GGA-PBEsol run on Hg2 Mg1 Te6 Zn3 (Pmm2), at a pressure of 4 GPa finished: calculated direct gap Eg,dir = 0.743 eV
RS-DDH run on C26H16Se2 (P2/c) finished: calculated direct gap Eg,dir = 3.997 eV
TASK run on Cu2 K1 Rb3 Sb2 (Pm), [100] axis strained uniaxially by -2.4% finished: calculated direct gap Eg,dir = 1.904 eV
GGA-PBEsol run on Hf1 Mo2 S8 (P-3m1) finished: calculated direct gap Eg,dir = 0.705 eV
HSE run on zinc monoselenide (ZnSe) (P-3m1) finished: calculated direct gap Eg,dir = 2.556 eV [measured: ZnSe (F-43m): band gap 2.8 eV (0 K)]
HSE06+D3(BJ) run on Al1 Cu1 O3 Zn1 (P3m1) finished: calculated direct gap Eg,dir = 1.804 eV
HSE run on Al3 O6 Sc1 (R-3) finished: calculated direct gap Eg,dir = 6.254 eV
DD-RSH-CAM run on Cs1 I2 K1 O6 (Pm) finished: calculated direct gap Eg,dir = 5.740 eV, median optical transition energy = 11.34 eV
SG4 run on scheelite-type lutetium vanadate (I41/a), [100] axis strained uniaxially by +2.4% finished: calculated direct gap Eg,dir = 2.452 eV [measured: unstrained LuVO4 (I41/amd): band gap 3.8 eV (single crystal)]
HSE12s run on Si1 Sn1 (P4122), +3.6% shear, axes [100] and [001] finished: calculated direct gap Eg,dir = 0.233 eV
mBJ run on Al1 In1 Mg1 S2 Te2 (C2) finished: calculated direct gap Eg,dir = 2.285 eV
HSE run on Au1 Bi2 Cs3 K2 (R-3m), +3.6% shear, axes [0001] and [11-20] finished: calculated direct gap Eg,dir = 1.358 eV
HSE06+D3 run on carbon monoxide (CO) (Pnma), at a pressure of 0.5 GPa finished: calculated direct gap Eg,dir = 7.424 eV, median optical transition energy = 12.77 eV
HSE run on Ga1 In1 N2 (P-3m1) finished: calculated direct gap Eg,dir = 1.674 eV, median optical transition energy = 6.849 eV [measured: In0.5Ga0.5N (alloy, wurtzite, P63mc): band gap 1.75 eV (film, 295 K, optical absorption)]
mBJ run on monoclinic zirconium(IV) oxide, [001] axis strained uniaxially by -4.5% finished: calculated direct gap Eg,dir = 4.903 eV [measured: unstrained ZrO2 (monoclinic, P21/c): smallest direct gap 5.3 eV (electron energy loss spectroscopy)]
HSE run on As4 B2 Ga1 In1 (P1), +0.75% (001) biaxial strain finished: calculated direct gap Eg,dir = 0.860 eV
HSE run on Ba2 O6 Sn1 Zr1 (P4/mmm) finished: calculated direct gap Eg,dir = 4.290 eV [measured: BaZr0.5Sn0.5O3 (alloy, Pm-3m): band gap 4.2 eV (UV-vis diffuse reflectance at room temperature)]
r²SCAN run on CdHg2ZnTe4 (I-4), +1.6% biaxial strain in the (001) plane, other dimensions held finished: calculated direct gap Eg,dir = 0.286 eV
LDA run on NaPb2F5 (I4/mmm) finished: calculated direct gap Eg,dir = 3.924 eV
HSEsol run on Ba2SnTiO6 (P4/mmm), started as P4/mmm finished: calculated direct gap Eg,dir = 4.387 eV
B3PW91 run on O4 Pt1 Sn1 (I41md) finished: calculated direct gap Eg,dir = 2.905 eV
GW (G0W0@HSE06) run on scheelite-type strontium tungsten oxide finished: calculated direct gap Eg,dir = 7.123 eV
GW (G0W0@PBE) run on Ga2AlAs3 (I-4m2), +1.2% biaxial strain in the (001) plane finished: calculated direct gap Eg,dir = 1.516 eV
r²SCAN run on beryllium selenide (BeSe) (P63/mmc), at a pressure of 4 GPa finished: calculated direct gap Eg,dir = 3.062 eV [measured: BeSe (zincblende, F-43m) at ambient pressure: smallest direct gap 5.5 eV (direct gap at zone centre)]
r²SCAN run on Gd2S3-type yttrium sesquioxide, [010] axis strained uniaxially by -1% finished: calculated direct gap Eg,dir = 3.291 eV [measured: unstrained Y2O3 (cubic, Ia-3): band gap 5.6 eV]
HSEsol run on kyanite (Al2SiO5), -3.6% (100) biaxial strain finished: calculated direct gap Eg,dir = 8.168 eV [measured: unstrained Al2SiO5 (kyanite, P-1): band gap 9.4 eV (300 K, normal-incidence specular reflectance)]
r2SCANh run on Ag2 Al1 H6 Na1 (Fm-3m) finished: calculated direct gap Eg,dir = 2.119 eV
HSE06+D3 run on C5 Fe1 O5 (C2/c), at a pressure of 1 GPa finished: calculated direct gap Eg,dir = 4.868 eV
SOGGA11 run on F1 O2 Se1 Tl1 (P21/m), using the KSeO2F cell parameters finished: calculated direct gap Eg,dir = 2.521 eV
DSH run on C4H10N4O2 (P21/c) finished: calculated direct gap Eg,dir = 7.993 eV
HSEsol run on Li2PbF6 (R3) finished: calculated direct gap Eg,dir = 5.715 eV
HSE06+D3(BJ) run on GeTe2 (P21/c) finished: calculated direct gap Eg,dir = 0.949 eV